DFT results

formula & symmetry & case & functional & remark & result & measured \\
\hline
cubic NiMn$_2$Cr & Fm$\bar{3}$m, no. 225 & - & PET-OMat-S (machine-learned potential) & doubtful: the cell is unstable against strain in DFT & bulk modulus 137 GPa & - \\
hexagonal PdCuNi$_{10}$ & P$\bar{6}$m2, no. 187 & - & PBEsol & - & V/N 10.9 Å^3/atom & - \\
cubic Ni$_2$SiO$_4$ & Fd$\bar{3}$m, no. 227 & ε = -1.5% along [111], all other strain components zero & mBJ & - & harmonic mean of the directional hole effective masses 1.613 m₀; largest atomic spin magnetic moment 1.777 μ_B & unstrained Ni2SiO4 (Pnma): ordered moment 2.03 μB (for Ni, 2 K, neutron powder diffraction) \\
monoclinic Ca$_2$Si$_3$O$_8$ & C2/m, no. 12 & - & vdW-DF & doubtful: it includes the strain energy of another functional's geometry & formation enthalpy -2.87 eV per atom & - \\
Sn2N2BrI & Pmm2 & - & LDA & - & calculated bandgap energy 0.51 eV & - \\
monoclinic Pd$_2$HfSe$_6$ & C2/m, no. 12 & -2% equibiaxial strain in (010) & r2SCAN+rVV10 & - & electronic density of states near the Fermi level (within about 0.2 eV) 0.128 states/eV per atom; strain energy 4.420 meV atom⁻¹; mean in-plane stress σ$_∥$ (positive = tensile) -1.536 GPa & - \\
LiIrSi2O6 & R3 & - & r2SCAN & doubtful & harmonic mean of the directional hole effective masses 3.031 m₀ & - \\
tetragonal Pt$_5$Pd$_4$Fe$_4$ & I4/m, no. 87 & - & PET-OMat-S (machine-learned potential) & - & lowest zone-center optical phonon frequency (negative if imaginary) 55.83 cm-1 & - \\
triclinic C$_6$Al$_2$Cl$_{10}$N$_2$S$_4$ & P$\bar{1}$, no. 2 & - & r2SCAN+D3(BJ) & - & lowest zone-center optical phonon frequency (negative if imaginary) 37.54 cm-1 & - \\
orthorhombic LiGe$_2$P$_3$ & Imm2, no. 44 & - & HSE06 & - & V/N 20.3 Å^3/atom & - \\
trigonal Hf$_5$Se$_9$Te & P3m1, no. 156 & +2% equibiaxial strain in (0001) & r2SCAN+D3(BJ) & - & strain energy 8.446 meV atom⁻¹; mean in-plane stress σ$_∥$ (positive = tensile) 2.604 GPa & - \\
hexagonal MoHf$_4$N$_3$ & P6$_3$/mmc, no. 194 & - & LDA & - & electronic density of states near the Fermi level (within about 0.4 eV) 0.574 states/eV per atom & - \\
orthorhombic AgCu$_3$ & Pmmn, no. 59 & - & HSE06 & - & formation enthalpy 0.07 eV per atom & - \\
hexagonal GaMn$_6$ZrGe$_5$ & P$\bar{6}$m2, no. 187 & - & PBEsol & - & lattice parameter a 5.033 Å; cell parameter along the c axis 8.068 Å; theoretical density 8.011 g cm⁻³; mean nearest-neighbor separation 2.511 Å & - \\
ScMnGe & P4/nmm & - & RPA@PBEsol & doubtful: it includes the strain energy of another functional's geometry & formation enthalpy -0.62 eV per atom & - \\
tetragonal Fe$_4$RuTi$_5$ & P4/mmm, no. 123 & uniaxially strained by +0.8% along [110] & PBEsol & - & calculated bandgap energy 0.00 eV & - \\
GaInPAs & P2221 & - & optB88-vdW & - & V/N 25.5 Å^3/atom & - \\
monoclinic Pd$_7$Mn$_3$ & C2/m, no. 12 & ferromagnetic order & LDA & - & electronic density of states near the Fermi level (within about 0.4 eV) 0.877 states/eV per atom; spin polarisation near the Fermi level 25.53 %; largest atomic spin magnetic moment 3.974 μ_B & - \\
rhombohedral Cu$_2$STe & R3m, no. 160 & under an applied pressure of 4.5 GPa & r2SCAN & - & electronic density of states near the Fermi level (within about 0.4 eV) 0.652 states/eV per atom & - \\
MnPd2PtNi4 & P4/mmm & - & HSE06 & - & calculated bandgap energy 0.00 eV & - \\
monoclinic AlCsS$_2$ & C2/c, no. 15 & uniaxially strained by -0.75% along [010] & HLE17 & - & average electron effective mass 0.40 m₀ & - \\
Sn & Fm-3m & - & PBEsol & - & electronic density of states near the Fermi level (within about 0.2 eV) 0.526 states/eV per atom; average Fermi velocity 15.11 10⁵ m/s & - \\
trigonal Pt$_2$TiSe$_3$Te$_3$ & P31m, no. 157 & - & HSE06+D3(BJ) & doubtful: it includes the strain energy of another functional's geometry & formation enthalpy -0.56 eV per atom & - \\
Cd2Hg2S3Se & Pm & -2.25% biaxial strain in the (010) plane, other dimensions held & Stillinger-Weber (force field) & - & strain energy 12.13 meV atom⁻¹; mean in-plane stress σ$_∥$ (positive = tensile) -3.499 GPa & - \\
C3F6 & P-1 & at 1 GPa & r2SCAN+D3(BJ) & without LO-TO splitting & highest Γ-point phonon frequency 1818 cm-1 & - \\
tetragonal HgCuAgGeS$_4$ & I$\bar{4}$, no. 82 & - & PBEsol & - & V/N 20.9 Å^3/atom & - \\
tetragonal GaAlTe$_2$ & P4/nmm, no. 129 & -1.5% equibiaxial strain in (001) & r2SCAN+D3(BJ) & doubtful: the k-mesh, or the interpolation on it, may be too coarse & electronic density of states near the Fermi level (within about 0.2 eV) 0.424 states/eV per atom & - \\
monoclinic AlIn$_3$As$_4$ & P2/m, no. 10 & lattice fixed to that of In$_3$AlSb$_4$ & r2SCAN & doubtful: a control may not isolate what it is meant to, or may not be quite as described & electronic density of states near the Fermi level (within about 0.2 eV) 0.445 states/eV per atom & - \\
hexagonal Pb$_2$RhHf$_6$ & P$\bar{6}$2m, no. 189 & ε = +2% along [0001], all other strain components zero & r2SCAN & - & mean nearest-neighbor separation 2.870 Å; shortest Hf nearest-neighbour distance 2.648 Å; longest Hf–neighbour distance in the first coordination sphere 3.560 Å & - \\
tetragonal W$_8$Nb & I4/mmm, no. 139 & +1.5% equibiaxial strain in (001) & GFN1-xTB (tight binding) & - & strain energy 9.962 meV atom⁻¹; mean in-plane stress σ$_∥$ (positive = tensile) 6.016 GPa & - \\
trigonal Ni$_3$Co$_4$Pt & P3m1, no. 156 & - & PBEsol & - & electronic density of states near the Fermi level (within about 0.2 eV) 1.208 states/eV per atom; spin polarisation near the Fermi level -70.30 %; G$_H$ 107.2 GPa; Hill-averaged Young's modulus 279.7 GPa; C11 416.4 GPa; C12 179.8 GPa & - \\
rhombohedral AuTePSe & R3m, no. 160 & - & PBEsol+D3(BJ) & doubtful: the gap is so narrow that the bands may be crossed or inverted & calculated bandgap energy 0.02 eV & - \\